DFT results

Crystal	Space group	System	Method	Volume [Å³/atom]	lab value
C₂H₆Mg	P2₁/c, no. 14	-	rVV10	8.9	-
Hg₂MgS₃	Cm, no. 8	ordered Imm2 structure	r²SCAN	24.9	-
fcc Ar	Fm-3m	-	rVV10	34.1	-
ordered Fr₄Hf₀.₅Zr₀.₅Te₄	Amm2, no. 38	-	PBEsol	51.2	-
ilmenite-type ZnSiO3	R-3	-1% biaxial strain in the (10-10) plane	r²SCAN	8.9	unstrained ZnSiO3 (C2/c): volume 11.05 Å³/atom (diffraction)
HfNiAl	P-62m	-	r²SCAN	15.4	-
TiAu2In	P4/mmm	-	PBEsol	17.9	TiAu2In (Fm-3m): volume 17.38 Å³/atom (diffraction)
AlIn₂PAs₂	Pm, no. 6	uniaxially strained by +1% along [001]	PBEsol	25.6	-
Al₂Tl₄Ca₃	C2/m, no. 12	-	PBEsol	25.5	-
Ti₂WS₂Te₄	P3m1, no. 156	-	r2SCAN+D3(BJ)	24.3	-
Fe2CoPd3Ni2	R3m	at 6 GPa	r²SCAN	12.4	-
NbGe	Immm	+1.5% uniaxial strain along [100]	r²SCAN	17.8	-
AgFe₈	I4/mmm, no. 139	-	MACE-MPA-0 (machine-learned potential)	12.6	-
NiPtRu₄	P3m1, no. 156	-	PET-OMat-S (machine-learned potential)	13.7	-
SrCo2Ga5	Immm	-	r²SCAN	17.4	-
h-BN	P6₃/mmc, no. 194	(0001) biaxial strain, ε = -3%	GFN1-xTB (tight binding)	8.7	unstrained BN (P63/mmc): volume 9.04 Å³/atom (diffraction)